Computed values

With r2SCAN meta-GGA, we obtain for ordered W0.75Mo0.25 (Fm-3m) a theoretical band gap of 0.0 eV.
Calculations on In2GeTe4 (I-4) with HSE06 hybrid DFT yield a theoretical band gap of 1.1 eV.
With HSE06 hybrid DFT, we obtain for spinel ZnAl2Se4 a theoretical band gap of 2.5 eV. Experiment gives ZnAl2Se4 (I-4) a band gap of 3.52 eV (13 K, optical energy gap).
Calculations on Hf4GaGe (P4/mcc) with r2SCAN meta-GGA yield a theoretical band gap of 0.0 eV.
Calculations on BiCuO2 (P21/m) with HSE06 hybrid DFT yield a theoretical band gap of 1.8 eV.
Calculations on K2GdCl5 (Pnma) with HSE06 hybrid DFT yield a theoretical band gap of 6.1 eV.
Calculations on Bi3InTe6 (Cm) with r2SCAN+rVV10 yield a theoretical band gap of 0.5 eV.
With HSE06 hybrid DFT, we obtain for ordered AlSb0.25As0.75 (P-43m) a theoretical band gap of 1.4 eV.
Calculations on type-I clathrate Ge19Sb4I4 with r2SCAN0 yield a theoretical band gap of 2.5 eV. In experiments on Ge19Sb4I4 (phase not stated), the band gap is 1.16 eV (298 K).
Calculations on Ba2UO5 (C2/c) with HSE06 hybrid DFT yield a theoretical band gap of 4.2 eV.
Calculations on RbScPo2 (R-3m) with HSE06 hybrid DFT yield a theoretical band gap of 1.4 eV.
With r2SCAN0, we obtain for pyrochlore Y2Hf2O7 a theoretical band gap of 5.9 eV.
Calculations on ZrNbO4F (Pmma) with HSE06 hybrid DFT yield a theoretical band gap of 3.2 eV.
With DD-r2SCANH with spin-orbit coupling, we obtain for AgMgGaTe3 (Cm) a theoretical band gap of 1.2 eV.
With r2SCAN meta-GGA, we obtain for PtBiSb (P213) a theoretical band gap of 0.0 eV.
Calculations on GeTe3 (Pmm2) with HSEsol yield a theoretical band gap of 0.0 eV.